- tundrite-(Ce) (Na2Ce2TiSiO6(CO3)2): r2SCAN+U average volume per atom 12 A^3/atom; vs measured: volume = 12.24 Å³/atom (diffraction)
- BaPdSb in I41md: r2SCAN+rVV10 average volume per atom 29 A^3/atom
- C12H8O2S in P21: r2SCAN+rVV10 average volume per atom 10 A^3/atom; vs measured: volume = 11.09 Å³/atom (123 K, diffraction)
- Tl2BiInI6 in R3: r2SCAN+rVV10 average volume per atom 45 A^3/atom